Compound	Space group	Case	Method	Remark	Result	experiment
V<sub>3</sub>RuN	Pm-3m	-	GGA-PBEsol	-	density of electronic states g(E) within roughly 0.2 eV on either side of the Fermi level 0.829 states/eV per atom; Hill shear modulus 90.28 GPa; Hill Young's modulus E<sub>H</sub> 244.1 GPa; elastic stiffness coefficient c<sub>11</sub> 488.1 GPa; elastic stiffness coefficient c<sub>12</sub> 167.2 GPa; elastic stiffness coefficient c<sub>44</sub> 60.20 GPa	-
Ta<sub>2</sub>Se	P4/nmm	-	optB88-vdW	without LO-TO splitting	highest phonon wavenumber at q = 0 (without LO–TO splitting) 204 1/cm	-
NaLiMgSe<sub>2</sub>	P3m1	-	DD-RSH-CAM	-	calculated smallest direct gap 3.783 eV	-
Ba<sub>2</sub>SrZnS<sub>4</sub>	Cmmm	-	evGW0@r²SCAN	-	calculated smallest direct gap 2.723 eV	-
MgHg<sub>2</sub>ZnS<sub>4</sub>	R3m	-	r²SCAN+D3(BJ)-ATM	-	formation energy from the elements -0.8 eV atom⁻¹	-
In<sub>3</sub>AlAs<sub>4</sub>	Pmm2	-	GGA-PBEsol	without LO-TO splitting	highest phonon wavenumber at q = 0 (without LO–TO splitting) 339 1/cm	-
PbCd<sub>3</sub>Se<sub>4</sub>	I-42m	-	r²SCAN	-	lattice parameter along the a axis 6.331 Å; c-axis length 12.52 Å; mass density 5.695 g/cm3; mean nearest-neighbor separation 2.697 Å; mean separation ⟨d⟩ between selenium and its 4 closest neighbors 2.736 Å	-
SrNi<sub>2</sub>As<sub>2</sub>	I4/mmm	-	GGA-PBEsol	-	lattice parameter along the a axis 4.110 Å; c-axis length 10.14 Å; mass density 6.880 g/cm3; mean nearest-neighbor separation 2.524 Å; shortest Sr–neighbor distance in the first coordination shell 3.226 Å; longest Sr–X distance (X = first-shell neighbor) 4.110 Å	a = 4.137, c = 10.188 Å (ThCr2Si2-type tetragonal, single crystal, 124 K, single-crystal x-ray diffraction)
InGaPAs	P3m1	-	PET-OMAD-S (machine-learned potential)	-	formation energy from the elements -0.3 eV atom⁻¹	-
Nb<sub>3</sub>Pd	Pm-3n	-	HSE06	-	density of electronic states g(E) within roughly 0.4 eV on either side of the Fermi level 0.760 states/eV per atom	-
magnesia	R-3m	-	rigid-ion Morse (force field)	-	energy difference ΔE vs. the rock salt (B1) structure 54.15 meV per atom	-
TaPd	P4/nmm	under uniaxial strain of +1.6% in the [100] direction	GGA-PBEsol	without LO-TO splitting	highest phonon wavenumber at q = 0 (without LO–TO splitting) 194 1/cm	-